DFT results

α-nickel sulphide, uniaxially strained by -1.6% along [1$\bar{1}$00]; PBEsol; avg. transverse strain ε$_T$: 0.683 %
Hf2TiC2N (P-3m1); WC; electronic density of states near the Fermi level (within about 0.2 eV): 0.181 states/eV per atom
InAl$_2$PAs$_2$ (P3m1), uniaxially strained by -1.5% along [1$\bar{1}$00]; HSE06@PBE; calculated E$_{gap}$: 1.40 eV
ScYN2 (R3m), on the lattice of ScInN2; PBEsol (remark: without LO-TO splitting); highest optical phonon frequency at Γ: 653 1/cm
BaSb2O6 (P-31m); PBE; volume per atom: 16.5 Å³ per atom [observed: volume = 15.59 Å³/atom (294 K, diffraction)]
NiAs-type SnCu, -2.4% (0001) biaxial strain; PBEsol; electronic density of states near the Fermi level (within about 0.2 eV): 0.314 states/eV per atom; average electron speed at the Fermi level: 11.11 10⁵ m/s; direction-averaged Drude plasma frequency: 8.281 eV; basal-plane Drude plasma energy ħω_p: 8.648 eV; intraband plasma energy for polarisation parallel to the c axis: 7.493 eV; (ρλ)_avg over directions: 8.863 10⁻¹⁶ Ω m²
hexagonal lithium iodide; PET-OMAD-S (machine-learned potential); volume per atom: 31.8 Å³ per atom [observed: LiI (Fm-3m): volume = 27.00 Å³/atom (diffraction)]
rock-salt hafnium(III) nitride; PBEsol; volume per atom: 11.3 Å³ per atom [observed: volume = 11.53 Å³/atom (diffraction)]
NaCl-type lanthanum monotelluride; r2SCAN; resistivity ρ at 300 K: 30.5 micro-ohm cm [observed: resistivity = 50 μΩ cm (NaCl type)]
TaTiNbN$_3$ (I4mm); MACE-MPA-0 (machine-learned potential); stiffness matrix element C44: 63.99 GPa; isotropic Poisson ratio (VRH): 0.344; longitudinal wave velocity of the polycrystalline aggregate: 6.583 km s⁻¹; speed of sound (shear waves, polycrystal): 3.209 km s⁻¹; elastic-constant Debye temperature T$_D$: 490.8 K [observed: TaTiNbN3 (alloy, Fm-3m): Debye temperature = 673 K (calorimetric, T^3 term of low-temperature heat capacity)]
NiB (Cmcm), -2.4% biaxial strain in the (100) plane; r2SCAN; volume per atom: 7.7 Å³ per atom [observed: unstrained NiB (Cmcm): volume = 8.02 Å³/atom (diffraction)]
ZrWN (P3m1); PBEsol; calculated E$_{gap}$: 0.00 eV
TiAgAl2 (P3m1); r2SCAN; electronic density of states near the Fermi level (within about 0.2 eV): 0.888 states/eV per atom; average electron speed at the Fermi level: 2.421 10⁵ m/s; direction-averaged Drude plasma frequency: 3.641 eV; basal-plane Drude plasma energy ħω_p: 3.771 eV; intraband plasma energy for polarisation parallel to the c axis: 3.364 eV; (ρλ)_avg over directions: 11.55 10⁻¹⁶ Ω m²
Nb$_2$TiC$_3$ (P$\bar{3}$m1); PBE; E$_{form}$: -0.73 eV/atom
HfNbC$_2$ (P$\bar{3}$m1); SevenNet-l3i5 (machine-learned potential); lowest zone-center optical phonon frequency (negative if imaginary): 72.12 1/cm
Ta$_3$Ru$_2$Al (P4/mmm); r2SCAN; E$_{form}$: -0.29 eV/atom
YSeH (P$\bar{6}$m2), uniaxially strained by +1.6% along [11$\bar{2}$0]; PBEsol; bulk modulus B: 87 GPa
CsAu (Pm-3m), -1.2% biaxial strain in the (110) plane; PBEsol; calculated E$_{gap}$: 0.74 eV [observed: unstrained CsAu (Pm-3m): optical gap = 2.5 eV (strong excitonic absorption threshold, weaker absorption at lower energies, optical absorption)]
B2 IrAl (Pm-3m), at 6 GPa; PBEsol; cell length a: 2.966 Å; density: 13.94 g/cm3; average nearest-neighbour interatomic distance: 2.569 Å; shortest Al–X distance (X in the first shell): 2.569 Å; d$_{max}$ from Al to its first coordination shell: 2.569 Å; (V − V$_0$)/V$_0$: -2.285 % [observed: IrAl (Pm-3m) at ambient pressure: a = 2.987 Å; IrAl (Pm-3m) at ambient pressure: density = 13.709 g/cm³ (X-ray)]
zinc-blende boron monophosphide, uniaxially strained by -0.5% along [111]; PBE+D3(BJ); strain energy per atom: 0.403 meV per atom; longitudinal stress in uniaxial tension (+) or compression (−): -2.143 GPa
Ti$_4$Mo$_2$CN (P$\bar{3}$m1); PBEsol (remark: without LO-TO splitting); highest optical phonon frequency at Γ: 651 1/cm
NaNCO (R3m); PBE0; calculated minimum direct energy gap: 6.921 eV
Y$_2$SeS (P4/mmm); PBEsol; longitudinal wave velocity of the polycrystalline aggregate: 5.192 km s⁻¹; speed of sound (shear waves, polycrystal): 2.704 km s⁻¹; elastic-constant Debye temperature T$_D$: 323.1 K
K2PtBr4 (P4/mmm); r2SCAN; volume per atom: 34.0 Å³ per atom
hcp metallic silver, under an applied pressure of 4.5 GPa; PBEsol; electronic density of states near the Fermi level (within about 0.2 eV): 0.277 states/eV per atom; average electron speed at the Fermi level: 13.35 10⁵ m/s; direction-averaged Drude plasma frequency: 9.202 eV; basal-plane Drude plasma energy ħω_p: 9.205 eV; intraband plasma energy for polarisation parallel to the c axis: 9.196 eV; (ρλ)_avg over directions: 7.977 10⁻¹⁶ Ω m² [observed: Ag (Fm-3m) at ambient pressure: plasma energy = 9 eV, plasma energy = 9.1 eV (Drude model parameter)]
w-boron nitride; r²SCAN+rVV10; volume per atom: 5.9 Å³ per atom [observed: BN (F-43m): volume = 5.91 Å³/atom (diffraction)]
Rb (Im-3m), -0.8% biaxial strain in the (001) plane; PBEsol (remark: doubtful: the k-mesh, or the interpolation on it, may be too coarse); volume per atom: 86.9 Å³ per atom [observed: unstrained Rb (Im-3m): volume = 88.14 Å³/atom (77 K, diffraction)]
Na$_4$ClF$_3$ (Pm$\bar{3}$m); PBEsol (remark: doubtful: the cell and its end members may not have kept one structure); excess enthalpy over a mechanical mixture of Fm$\bar{3}$m NaCl and Fm$\bar{3}$m NaF: 117.8 meV per atom
TiNbN$_2$ (P$\bar{3}$m1); r2SCAN; lowest zone-center optical phonon frequency (negative if imaginary): 127.2 1/cm
InPS$_4$ (I$\bar{4}$); r2SCAN; lowest zone-center optical phonon frequency (negative if imaginary): 84.75 1/cm
SrCu$_2$As$_2$ (I4/mmm); PBEsol; volume per atom: 18.5 Å³ per atom
L10 PtZn (P4/mmm); PBEsol; volume per atom: 14.0 Å³ per atom [observed: volume = 14.40 Å³/atom (diffraction)]